DFT results

We ran PET-MAD-S 1.6 (machine-learned potential) on tetragonal InTe (I4/mcm) and found that its volume per atom is 33.2 A^3/atom. In the lab, InTe (Fm-3m) shows a volume of 29.22 Å³/atom (diffraction).